First-principles data

We ran PET-OMat-S (machine-learned potential) on cubic BHf<sub>2</sub>Mn<sub>6</sub> (Fm-3m, cubic) and found that its formation energy from the elements is -0.1 eV per atom. When monoclinic SnTaTe<sub>6</sub>Zr (Cm, monoclinic) is calculated with HSEsol, the theoretical band gap is 0.0 eV. When La3Ga4Sn2 (C2/m) is calculated with SCAN+rVV10, the theoretical band gap is 0.0 eV. We ran SevenNet-0 (machine-learned potential) on rhombohedral AlNi<sub>3</sub>Rh<sub>3</sub>Ru (R3m, rhombohedral) and found that its volume per atom is 13 Å^3/atom. We ran DFT-LDA on trigonal S<sub>5</sub>Te<sub>3</sub>TiV<sub>3</sub> (P3m1, trigonal) and found that its magnetization M is 0.2 μB per atom. We ran MN15 on orthorhombic MgNb<sub>2</sub>S<sub>4</sub> (Pnnm, orthorhombic) and found that its theoretical band gap is 2.4 eV. We ran DFT-LDA on hexagonal ordered Hf<sub>0.5</sub>Zr<sub>0.5</sub> (P-6m2, hexagonal) (+3% (0001) biaxial strain, out-of-plane dimension fixed) (remark: without LO-TO splitting) and found that its top zone-centre optical mode is 128 cm-1. We ran r²SCAN on orthorhombic Co<sub>5</sub>Si<sub>3</sub> (Cmmm, orthorhombic) and found that its D(E) averaged from about 0.2 eV below to about 0.2 eV above E<sub>F</sub> is 0.443 states/eV per atom, its spin polarisation of the electronic states near the Fermi level is 0.54 % and its maximum site-projected spin moment is 0.975 μB. When trigonal MoN<sub>6</sub>W<sub>5</sub> (P3m1, trigonal) ((0001) in-plane biaxial strain of +1%) is calculated with GGA-PBEsol, the volume per atom is 12 Å^3/atom. We ran SevenNet-l3i5 (machine-learned potential) on rhombohedral Cd<sub>6</sub>Co (R-3, rhombohedral) and found that its second-order elastic constant C<sub>44</sub> is 4.95 GPa, its VRH Poisson's ratio is 0.467, its longitudinal acoustic velocity (polycrystalline average) is 2.802 km s⁻¹, its S-wave velocity of the polycrystalline material is 0.701 km s⁻¹ and its Debye temperature from elastic constants is 87.70 K. We ran HSE on trigonal C<sub>2</sub>Lu<sub>3</sub> (P-3m1, trigonal) (at the lattice parameters of Sc<sub>3</sub>C<sub>2</sub>) and found that its K<sub>0</sub> is 113 GPa. We ran GGA-PBEsol on ScTiTa2O8 (P2) and found that its magnetization M is 0.1 μB per atom. We ran GGA-PBEsol on CoNiCu3 (Imm2) and found that its magnetization M is 0.4 μB per atom. When cinnabar (HgS) (P3<sub>2</sub>21, trigonal) is calculated with vdW-DF-cx, the volume per atom is 22 Å^3/atom. When HgS (P3221) is measured, the volume is 23.55 Å³/atom (diffraction). When monoclinic Mo<sub>3</sub>S<sub>7</sub>TeZr (Pm, monoclinic) is calculated with r2SCAN+D3(BJ), the mean Zr-site bond distance (CN = 6) is 2.529 Å. When rhombohedral AsGa<sub>4</sub>In<sub>3</sub>P<sub>6</sub> (R3m, rhombohedral) is calculated with PET-OMAD-S (machine-learned potential) (remark: without LO-TO splitting), the top zone-centre optical mode is 363 cm-1. We ran GGA-PBEsol on trigonal AsGa<sub>6</sub>NP<sub>4</sub> (P3m1, trigonal) and found that its formation energy from the elements is -0.3 eV per atom. We ran rev-vdW-DF2 on Sn3S5Te (P31m) and found that its volume per atom is 25 Å^3/atom. When MgMo5Te8 (F-43m) is calculated with HSE, the theoretical minimum direct energy gap is 0.687 eV and the harmonic mean of the directional hole effective masses is 0.984 m0. We ran MACE-MPA-0 (machine-learned potential) on trigonal Au<sub>2</sub>InPd (P3m1, trigonal) (-1.5% axial strain in the [11-20] direction) and found that its strain energy E<sub>s</sub> is 0.230 meV atom⁻¹ and its uniaxial normal stress (compression negative) is -0.283 GPa. When orthorhombic CeFeGa<sub>2</sub> (Cmcm, orthorhombic) is calculated with GGA-PBEsol (remark: without LO-TO splitting), the top zone-centre optical mode is 268 cm-1. When trigonal Cd<sub>2</sub>HgMgTe<sub>4</sub> (P3m1, trigonal) is calculated with GGA-PBEsol, the Debye temperature from elastic constants is 153.5 K. We ran DFT-LDA on Pb3STe2 (Immm) (+3% biaxial strain in the (010) plane, other dimensions held) and found that its theoretical band gap is 0.4 eV. When Pb4Cd2O4BrCl3 (P1) (+1.5% biaxial strain in the (010) plane, other dimensions held) is calculated with rVV10, the harmonic mean of the directional hole effective masses is 1.427 m0, the strain energy E<sub>s</sub> is 3.267 meV atom⁻¹ and the average in-plane stress (σ<sub>xx</sub> + σ<sub>yy</sub>)/2 (tensile > 0) is 1.491 GPa. We ran DFT-LDA on tetragonal CrO (P4<sub>2</sub>/mmc, tetragonal) and found that its maximum site-projected spin moment is 2.537 μB. We ran PBEsol+DMFT on monoclinic Cr<sub>2</sub>Cu<sub>2</sub>Pb<sub>2</sub>S<sub>5</sub>Te (Pm, monoclinic) and found that its theoretical band gap is 0.5 eV. When InWN3 (Pmc21) is calculated with PET-MAD-S 1.6 (machine-learned potential), the formation energy from the elements is -0.1 eV per atom. When monoclinic Cu<sub>2</sub>GeIn<sub>2</sub>Se<sub>8</sub>Si (C2, monoclinic) is calculated with TASK, the theoretical minimum direct energy gap is 1.643 eV. When InGa5B2N8 (R3m) is calculated with PET-OMat-S (machine-learned potential), the formation energy from the elements is -0.3 eV per atom. We ran optB88-vdW on CaCrO2 (P4/mmm) (remark: not the ground state) and found that its magnetization M is 0.8 μB per atom. When orthorhombic Bi<sub>9</sub>Cd<sub>4</sub>Sr<sub>9</sub> (Pbam, orthorhombic) is calculated with MACE-MPA-0 (machine-learned potential), the volume per atom is 36 Å^3/atom. When body-centered cubic Ag<sub>3</sub>O<sub>4</sub>P (ε = +1.6% along [001], all other strain components zero) is calculated with HSE, the theoretical band gap is 1.8 eV.